trigonal Cs₃BaSbTe [P3m1], element: Ba; r2SCAN, harmonic; lowest Γ-point optical phonon frequency (r2SCAN, negative if imaginary): 39 1/cm; highest q = 0 phonon frequency from the analytic part of the r2SCAN dynamical matrix: 101 1/cm; ω_min at cell-doubling q-points (r2SCAN, negative if imaginary): 17 1/cm; wavenumber of the largest imaginary mode at the r²SCAN level (written as negative, 0 if absent): 0 1/cm; highest r2SCAN phonon frequency: 118 1/cm; mean phonon wavenumber at the r²SCAN level: 59 1/cm
triclinic (HF)₃(NF₃) [P1], element: N; the Bethe-Salpeter equation for an X-ray absorption spectrum (on r2SCAN's bands); Bethe–Salpeter N 1s photoabsorption cross section at the lowest-energy peak: 24.464 Mb
orthorhombic CsNaPdP₂ [Cmcm]; r2SCAN+rVV10; minimum optical phonon frequency at q = 0: -31 1/cm; maximum zone-center phonon frequency with LO-TO splitting: 500 1/cm
cubic CsNaF₂ [Fm-3m]; r2SCAN+rVV10; ΔH_f: -2.64 eV atom⁻¹
SrPbO3 [R-3]; HSE06; theoretical energy gap: 2.86 eV [expt.: SrPbO3 (Pnma): band gap = 1.76 eV (optical)]
monoclinic NbP₂ [C2/m]; PBEsol, quasi-harmonic to first order; DFT-PBEsol average linear TEC in the range 300–1000 K: 5.9 ×10⁻⁶ K⁻¹; orientationally averaged linear TEC α at T = 300 K (GGA-PBEsol): 5.2 ×10⁻⁶ K⁻¹; PBEsol Grüneisen parameter γ at 300 K: 1.12; PBEsol thermal pressure coefficient at 300 K: 2.54 MPa/K
Ca3Sc2Ti3O12 [P1]; r²SCAN; D_calc: 4.04 g/cm3; energy relative to competing phases: 43 meV atom⁻¹; cohesive energy of the solid: 6.63 eV atom⁻¹
beta1-Cu₃Al [Fm-3m]; r²SCAN; plasma energy (minimum over polarisation directions): 9.29 eV; solar absorptance of a flat surface: 18 %; −ε_1/ε_2 at 800 nm: 11.31; reflectance at 800 nm: 97 %; light transmittance τ_v of a layer of thickness 10 nm under daylight illumination: 76 %; 800 nm reflectivity contrast between light polarizations: 0 points
orthorhombic BaNb₂O₄ [Pbcm]; r²SCAN; ΔH_f: -2.85 eV atom⁻¹
rhombohedral BNH₂ [R3m]; r2SCAN+rVV10; V/N: 6.5 Å³/atom [expt.: BNH2 (P43212): volume = 10.14 Å³/atom (diffraction)]
trigonal AgTi₂Si₂N₅ [P-3m1]; r2SCAN+rVV10, for the best-conducting or the mean polarisation; energy of the lowest-lying plasmon mode for the most conducting or the mean polarization: 15.46 eV
orthorhombic Na₂TaNbS₄ [Pmma]; r²SCAN; V/N: 17.8 Å³/atom
tetragonal LiGeBO₄ [I-4]; HSE06; theoretical energy gap: 6.81 eV
rhombohedral BiMnMoTe₄ [R3m]; r2SCAN+rVV10; D_calc: 7.09 g/cm3; cohesive energy of the solid: 3.35 eV atom⁻¹
Zr3Ru [P4/mmm]; PBE, from the Fermi surface; average unscreened plasma frequency: 4.70 eV
tetragonal Ti₄Nb₂O₇ [I4/mmm]; r²SCAN; D_calc: 5.72 g/cm3; cohesive energy of the solid: 6.72 eV atom⁻¹; density of states at the Fermi level: 0.25 per eV per atom
rhombohedral Tl₂BrCl [R-3m]; r2SCAN+rVV10; V/N: 34.0 Å³/atom
BIBO (BiB₃O₆); r²SCAN; r2SCAN high-frequency relative permittivity: 3.31 [expt.: electronic permittivity = 2.9 (monoclinic, single crystal, along b, 300 K, polarized IR reflectivity)]
tetragonal HfMoSi [P4/nmm]; r²SCAN; solar absorptance of a flat surface: 40 %; −ε_1/ε_2 at 633 nm: 0.03; reflectance at 633 nm: 61 %
LiPtAl2 [Fm-3m]; r²SCAN; photon-energy span of the optically clear window above the lowest-lying plasmon mode: 0.24 eV; spectral width of the hyperbolic region: 0.00 eV; chroma √(a*² + b*²): 55; lightness in CIE L*a*b* colour space: 69; color coordinate a*: 48; CIE 1976 colour parameter b*: 26
tetragonal BaSmCu₂O₅ [P4/mmm]; r²SCAN; D_calc: 7.19 g/cm3; energy relative to competing phases: 11 meV atom⁻¹; density of states at the Fermi level: 0.05 per eV per atom
cubic PdZnAs [F-43m]; r²SCAN; V/N: 17.4 Å³/atom
trigonal Li₂ZrF₆ [P-31m], gap: HSE06, wavelength: 410, thickness: 500; r2SCAN with independent particles and HSE06's gap; IPA optical dielectric constant: 2.25
hexagonal Ba₅Ga₅Bi [P-6m2]; r²SCAN; ΔH_f: -0.67 eV atom⁻¹
orthorhombic CsCuO [Cmcm]; r²SCAN; pressure dependence of the mean index of refraction d⟨n⟩/dP: 43.23 10⁻³ per GPa; maximum stress-optic constant C: 87.45 per TPa; largest longitudinal-mode acousto-optic figure of merit: 404.51 10⁻¹⁵ s³/kg
trigonal RaAcAu₃Pb [P3m1]; r²SCAN; net magnetization: 0.00 μB/atom
Ga3AsO6 [P-3]; r2SCAN+D4; D_calc: 5.56 g/cm3; energy relative to competing phases: 28 meV atom⁻¹
hexagonal CaCuAs [P6₃/mmc]; r2SCAN+rVV10; V/N: 19.6 Å³/atom
hexagonal KZnP [P6₃/mmc]; HSE06; theoretical direct band gap: 1.76 eV
LiAuS [Fddd]; HSE06; theoretical energy gap: 2.12 eV
orthorhombic KNaPb₂O₃ [P222₁]; HSE06 with spin-orbit coupling; VBM Rashba splitting coefficient calculated with HSE06: 0.35 eV Å; overall proportion of CBM spin polarization along one axis from HSE06: 38 %; offset of the smallest direct gap above the band gap from the HSE06 hybrid functional with spin-orbit interaction: 0.01 eV; overall uniaxial spin fraction at the valence band maximum in HSE06: 42 %; ΔE_valley (VBM, HSE06): 0.000 meV
trigonal Li₂MnZr₂Br₁₂ [P-31m]; a learned potential, at 300 K with vibrations, on a structure that the potential relaxed and DFT didn't; volume at 300 K from a machine-learned potential including vibrational effects: 28.80 Å³/atom